Computed values

[r2SCAN meta-GGA] Tl2Te2Br [I4/mmm]: volume = 35.0 Å³/atom
[DFT (PBEsol)] LiTcO4 [#227]: volume = 13.4 Å³/atom
[HSE06 hybrid DFT] Tl2SrF4 [#139]: volume = 22.1 Å³/atom
[r2SCAN meta-GGA] Pt4Be3 [#141]: volume = 12.3 Å³/atom
[DFT (PBEsol)] CuIn2 [P4/mmm]: volume = 19.9 Å³/atom
[r²SCAN+D4] LaOI [R-3m]: volume = 27.4 Å³/atom [experimental value: LaOI (P4/nmm): volume = 26.12 Å³/atom (diffraction)]
[r2SCAN meta-GGA] Mg3Ga2Al4 [P-62m]: volume = 18.5 Å³/atom
[HSE06 hybrid DFT] BiBO3 [#146]: volume = 13.7 Å³/atom [experimental value: BiBO3 (P21/c): volume = 13.07 Å³/atom (diffraction)]
[r²SCAN+rVV10] AgI3 [#5]: volume = 37.0 Å³/atom
[r²SCAN+rVV10] NiAs-type CrSe [#194]: volume = 19.0 Å³/atom [experimental value: volume = 17.69 Å³/atom (diffraction)]
[HSE06 hybrid DFT] PbBiO2I [#107]: volume = 22.6 Å³/atom
[r²SCAN+rVV10] Ca3AsN [Imma]: volume = 21.1 Å³/atom [experimental value: Ca3AsN (Pnma): volume = 21.45 Å³/atom (diffraction)]
[HSE06 hybrid DFT] Hg2WO2(TeO3)2 [C2/c]: volume = 20.8 Å³/atom
[r²SCAN+D4] BiGaS2 [#227]: volume = 23.4 Å³/atom
[r2SCAN meta-GGA] InTi4N3 [P-6m2]: volume = 11.8 Å³/atom
[r2SCAN meta-GGA] NaMgRhH6 [#216]: volume = 8.7 Å³/atom
[vdW-DF-cx] TiSi3S8 [#81]: volume = 22.1 Å³/atom
[r2SCAN meta-GGA] Na2TlBO3 [#59]: volume = 13.5 Å³/atom
[r²SCAN+U] elpasolite-type K2LiFeF6: volume = 12.7 Å³/atom
[r2SCAN meta-GGA] Rb2Br3ClF2 [I4mm]: volume = 29.3 Å³/atom
[r²SCAN+rVV10] tetragonal RbCrF3 perovskite [I4/mcm]: volume = 14.9 Å³/atom
[r2SCAN meta-GGA] Li4NBr [#166]: volume = 13.8 Å³/atom
[r²SCAN+rVV10] LaCuSb2 [#129]: volume = 24.8 Å³/atom
[DFT (PBEsol)] BaMg(CO3)2 [#148]: volume = 12.1 Å³/atom [experimental value: BaMg(CO3)2 (R32): volume = 12.21 Å³/atom (diffraction)]
[r²SCAN+rVV10] ZrSnS4 [#164]: volume = 22.9 Å³/atom
[r²SCAN+rVV10] MgIn2SnP4 [#111]: volume = 25.1 Å³/atom
[r2SCAN meta-GGA] Ti5Si3B [#193]: volume = 13.9 Å³/atom
[r2SCAN meta-GGA] FeCuAl3 [#156]: volume = 14.3 Å³/atom
[r2SCAN meta-GGA] Pt4Al5Si3 [#215]: volume = 16.5 Å³/atom
[r²SCAN+rVV10] IrNbO2Cl4 [#12]: volume = 19.1 Å³/atom
[r²SCAN+rVV10] Na2PtCl6 [P21/c]: volume = 22.5 Å³/atom
[PBE0] CaSi2B2O8 [#62]: volume = 10.5 Å³/atom [experimental value: volume = 10.46 Å³/atom (diffraction)]